Computed values

Q: What does DFT (r2SCAN) give for TiFeCoGe (F-43m)?
A: The volume is 12.0 Å³ per atom.

Task: estimate the vdW-DF3-opt2 result for Sr2Os4GeP3 (Amm2).
Answer: volume 18.0 Å³ per atom

Task: estimate the N12 result for Sc3Ag3VTe8 (R-3m).
Answer: theoretical electronic band gap 0.00 eV

Q: What does HSE06+D3(BJ) give for hafnium tungstate (HfW2O8) (P-3m1)?
A: The theoretical electronic band gap is 5.10 eV.

Task: estimate the hybrid DFT (HSE06) result for KBaHgSb (P-43m).
Answer: theoretical electronic band gap 1.24 eV

Task: estimate the DFT (PBEsol) result for BaPd (Pnma).
Answer: volume 29.4 Å³ per atom

Task: estimate the MS2 result for HfAlGe (Cmcm).
Answer: density of states N(E) averaged over approximately E_F ± 0.2 eV 0.423 states/eV per atom

Q: What does MACE-MPA-0 (machine-learned potential) give for SrCo2GeP (Fmm2) (Fmm2 configuration)?
A: The formation energy is -0.63 eV per atom.

Task: estimate the DFT (PBEsol) result for Pd2Ni (I4/mmm) (FM ordering).
Answer: formation energy 0.01 eV per atom

Q: What does HSE03 give for Sn3Pb3S2Te4 (Pm)?
A: The theoretical direct gap E_g,dir is 0.231 eV.

Q: What does DFT (PBEsol) give for RhCo3Ni2Pt6 (I4/mmm)?
A: The D_calc is 16.50 g/cm^3, the ⟨d_NN⟩ is 2.621 Å, the length of lattice vector a is 3.777 Å, the c lattice constant is 22.12 Å and the mean distance between the Pt site and its first-shell neighbors is 2.764 Å.

Task: estimate the DFT (r2SCAN) result for cadmium cyanamide (CdCN2) (R-3m).
Answer: G_VRH 23.42 GPa, isotropic Young's modulus in the Voigt–Reuss–Hill (VRH) scheme 65.12 GPa, C11 120.9 GPa, C12 62.40 GPa and C13 81.46 GPa

Task: estimate the DFT (PBEsol) result for zinc-blende gallium antimonide (F-43m) (ε_biax = -2.4% in the (001) plane, all other strains zero).
Answer: elastic strain energy 13.46 meV per atom and avg. in-plane stress (+ = tension) -3.148 GPa

Task: estimate the PET-MAD-S 1.6+D3(BJ) (machine-learned potential) result for Tl3Ga3Se4Te2 (Cm).
Answer: G_VRH 13.95 GPa, isotropic Young's modulus in the Voigt–Reuss–Hill (VRH) scheme 35.64 GPa and ν_VRH 0.277

Task: estimate the HSEsol result for La4Ni3PtO10 (P-1) (ε_biax = -3% in the (001) plane, all other strains zero).
Answer: theoretical electronic band gap 2.48 eV

Q: What does PET-OMAD-S (machine-learned potential) give for Sc4In3Se (Cmmm)?
A: The volume is 23.2 Å³ per atom.

Task: estimate the DD-r2SCANH result for CaGa4O7 (C2/c) ([010] axis strained uniaxially by +0.5%).
Answer: theoretical direct gap E_g,dir 5.905 eV

Q: What does HSE06+D3(BJ) give for La2SeO5 (Aem2)?
A: The theoretical electronic band gap is 4.85 eV.

Task: estimate the PET-OMat-S (machine-learned potential) result for Mg4Hg2S5Se (P3m1).
Answer: G_VRH 16.80 GPa, isotropic Young's modulus in the Voigt–Reuss–Hill (VRH) scheme 45.39 GPa, C11 74.96 GPa, C12 42.88 GPa, C13 36.51 GPa and C33 76.07 GPa

Q: What does revTPSS give for ZrO3 (Cmcm) (at a pressure of 4.5 GPa)?
A: The theoretical electronic band gap is 3.10 eV.

Q: What does SevenNet-l3i5 (machine-learned potential) give for Y2NOCl (P3m1)?
A: The bulk modulus B_0 is 79 GPa.

Q: What does DFT (PBEsol) give for layered lithium chromium oxide (FM ordering)?
A: The total magnetic moment per atom is 0.75 μ_B/atom.

Q: What does DFT (PBEsol) give for Hg2InAlCl4 (Cm)?
A: The electron effective mass is 0.61 m₀.

Task: estimate the DFT (r2SCAN) result for GaAlP2 (C2/m).
Answer: G_VRH 53.14 GPa, isotropic Young's modulus in the Voigt–Reuss–Hill (VRH) scheme 130.8 GPa, ν_VRH 0.231, calculated Vickers hardness (empirical relation) 8.024 GPa and longitudinal wave velocity of the polycrystalline aggregate 6.902 km s⁻¹

Task: estimate the DFT (PBEsol) result for TiAl2 (I41/amd) (at a pressure of 15 GPa).
Answer: volume 14.0 Å³ per atom
As measured, TiAl2 (Cmmm) at ambient pressure has a volume of 16.09 Å³/atom (diffraction).

Q: What does DFT (LDA) give for cobalt monoboride (CoB) (I41/amd)?
A: The theoretical electronic band gap is 0.00 eV.
Measurements on CoB (Pnma) find a band gap of 0 eV (a metal, no gap).

Task: estimate the DFT (LDA) result for Ba3SnTe4 (Pmm2) (remark: doubtful: it includes the strain energy of another functional's geometry).
Answer: formation energy -1.34 eV per atom

Task: estimate the hybrid DFT (HSE06) result for Pd4Ag2MgZn (P4/mmm).
Answer: density of states N(E) averaged over approximately E_F ± 0.2 eV 0.212 states/eV per atom

Task: estimate the DFT (PBEsol) result for MgHgZnS3 (P3m1).
Answer: min. optical phonon freq. at Γ (imag. as negative) 35.17 cm⁻¹

Q: What does DFT (r2SCAN) give for magnesium orthotitanate (Mg2TiO4) (Imma) (ε_biax = -2.4% in the (010) plane, all other strains zero) (remark: doubtful: two programs disagree under PBEsol)?
A: The elastic strain energy is 15.34 meV per atom.

Task: estimate the hybrid DFT (HSE06) result for Hf2TiCrN4 (Pmm2).
Answer: theoretical electronic band gap 0.00 eV

Q: What does DFT (r2SCAN) give for BeMn3Te4 (P-4m2) (+2.25% strain along the [110] axis, no transverse cell relaxation)?
A: The reciprocal of the direction-averaged inverse hole effective mass is 0.775 m₀, the maximum local spin moment is 4.380 μB, the elastic strain energy is 2.584 meV per atom and the axial stress under uniaxial loading (tensile positive) is 1.245 GPa.